Formula & Space group & Case & Theory & Remark & Result & experiment \\
\hline
orthorhombic ordered Ga$_{0.2}$Al$_{0.8}$N & No. 71 & under an applied pressure of 6 GPa & SCAN+rVV10 & - & volume 8.2 Å^3/atom & - \\
GaO & Immm & - & PET-OMat-S (machine-learned potential) & - & volume 14.1 Å^3/atom & - \\
15R-silicon carbide & No. 160 & ε = +1.6% along [11-20], all other strain components zero & non-SCC DFTB (tight binding) & without LO-TO splitting & highest optical phonon frequency at Γ 785 cm⁻¹ & unstrained SiC (15R, R3m): highest zone-centre phonon 965 cm⁻¹ (Raman) \\
monoclinic ordered Ta$_{0.5}$Nb$_{0.5}$OI$_{2}$ & No. 8 & - & rVV10 & - & highest phonon frequency at q = 0 for the cell used in the calculation 405.4 cm⁻¹ & - \\
monoclinic ordered MgHf$_{0.5}$Ti$_{0.5}$N$_{2}$ & No. 10 & - & HSE06 & - & volume 10.4 Å^3/atom & - \\
LiNbCu4 & F-43m & - & HSE06 & - & density of states N(E) averaged over approximately E$_{F}$ ± 0.2 eV 0.523 states/eV per atom & - \\
tetragonal LiAgAlGaS$_{4}$ & No. 82 & - & PBEsol & - & transverse sound velocity v$_{t}$ of the polycrystalline aggregate 2.522 km s⁻¹; Debye temperature from elastic wave velocities 310.1 K & - \\
cubic Rb$_{2}$KIrBr$_{6}$ & No. 225 & - & r2SCAN & - & volume 34.3 Å^3/atom & - \\
orthorhombic Fe$_{3}$Co$_{2}$ & No. 69 & - & HSE06 & - & computed band gap E$_{g}$ 0.00 eV & - \\
MoPt2-type VPt$_{2}$ & No. 71 & - & r2SCAN & - & lowest ω$_{opt}$(Γ) (< 0 if imaginary) 107.3 cm⁻¹ & - \\
monoclinic Cu$_{2}$Al & No. 12 & cell parameters taken from Ag$_{2}$Al & EAM (force field) & without LO-TO splitting & highest optical phonon frequency at Γ 162 cm⁻¹ & - \\
tetragonal Mg$_{3}$Sc$_{4}$Cu & No. 123 & - & SevenNet-0 (machine-learned potential) & doubtful: it relaxed to a cell whose proportions differ from the given one's by over 8% & volume 21.7 Å^3/atom & - \\
triclinic Cs$_{2}$Hg$_{3}$Sn$_{2}$S$_{8}$ & No. 2 & - & PBEsol & - & formation enthalpy -0.57 eV per atom & - \\
Zn4SeTe3 & Amm2 & - & MS2 & doubtful: it includes the strain energy of another functional's geometry & formation enthalpy -0.45 eV per atom & - \\
cubic Ba$_{2}$ScZrO$_{6}$ & No. 225 & - & PBEsol & - & volume 14.5 Å^3/atom & - \\
rhombohedral CaMnSiCO$_{6}$ & No. 146 & - & WC & - & largest local magnetic moment (spin contribution) 4.397 μB & - \\
rhombohedral lanthanum gallate & - & ε = +3.6% along [1-100], all other strain components zero & PBEsol & - & energy difference ΔE with respect to the unstrained lattice 13.40 meV per atom; uniaxial stress (tension positive) 9.731 GPa & - \\
MgZnSe2 & R3m & -3.6% biaxial strain in the (0001) plane & PBEsol & - & computed band gap E$_{g}$ 1.59 eV & - \\
tetragonal molybdenum digermanide & - & uniaxially strained by -1.2% along [100] & PET-MAD-S 1.6 (machine-learned potential) & - & lowest ω$_{opt}$(Γ) (< 0 if imaginary) 183.8 cm⁻¹ & - \\
Cs2ZnF5 & P4/mmm & - & PBEsol & without LO-TO splitting & highest optical phonon frequency at Γ 455 cm⁻¹ & - \\
SiGe & R3 & at 2.5 GPa & GFN1-xTB (tight binding) & - & volume 20.6 Å^3/atom & - \\
orthorhombic YGaAl$_{3}$N$_{5}$ & No. 44 & +1% (100) biaxial strain & r2SCAN & - & volume 12.1 Å^3/atom & - \\
monoclinic ordered Cs$_{0.5}$K$_{1.5}$AuBi & No. 6 & - & PBEsol & - & volume 36.4 Å^3/atom & - \\
triclinic MgBeGe$_{2}$As$_{3}$P & No. 1 & - & r2SCAN & - & volume 21.5 Å^3/atom & - \\
rhombohedral AgLaPtAu & No. 160 & - & r2SCAN & - & basal-plane ρλ 15.63 10⁻¹⁶ Ω m²; ρλ figure of merit for c-axis transport 43.37 10⁻¹⁶ Ω m² & - \\
trigonal TaWSe$_{3}$Te & No. 156 & - & rVV10 & - & volume 23.4 Å^3/atom & - \\
trigonal Cd$_{3}$Se$_{2}$Te & No. 156 & - & HSE06 & - & computed band gap E$_{g}$ 0.98 eV & - \\
tetragonal LiCa$_{2}$SbO & No. 123 & - & MACE-MPA-0 (machine-learned potential) & - & K$_{0}$ 57 GPa & - \\
tetragonal Ti$_{2}$NbSi$_{2}$ & No. 127 & uniaxially strained by -1.5% along [110] & PBEsol & - & volume 14.9 Å^3/atom & - \\
rhombohedral LaBiFe$_{2}$O$_{6}$ & No. 155 & - & PBEsol+SOC & - & computed band gap E$_{g}$ 0.00 eV & LaBiFe2O6 (orthorhombic perovskite, Pnma): band gap 2.17 eV (ceramic, UV-Vis-NIR diffuse reflectance) \\
orthorhombic Sr$_{2}$Au & No. 58 & - & PBEsol & - & K$_{0}$ 23 GPa & - \\
EuAg3Ga & I4mm & - & r2SCAN & - & lowest ω$_{opt}$(Γ) (< 0 if imaginary) 72.07 cm⁻¹ & - \\